First-principles data

WMoSe4 (P-6m2) / B3LYP / computed lowest direct band-gap energy E_dir 2.233 eV [measured: WMoSe4 (alloy, P63/mmc): smallest direct gap = 1.6 eV (80 K, reflectance)]
tetragonal germanium disulfide (I-42d), under biaxial strain of -1.5% in the (110) plane / PBE0@PBE / computed lowest direct band-gap energy E_dir 4.407 eV